Calculated properties

At the r²SCAN level, triclinic CaHAsO4 [P1] shows a heat of formation of -2.01 eV/atom.
At the r²SCAN level, YNbB4 [Immm] shows a heat of formation of -0.73 eV/atom.
At the r²SCAN level, Ga3Nb3Si2O13 [P-62m] shows a heat of formation of -2.42 eV/atom.
As measured, Pd2Ga (Pnma) has a formation enthalpy of -193.2 kJ/mol (powder, direct synthesis calorimetry). According to r²SCAN+rVV10, orthorhombic Pd2Ga [Pnma] has a heat of formation of -0.66 eV/atom.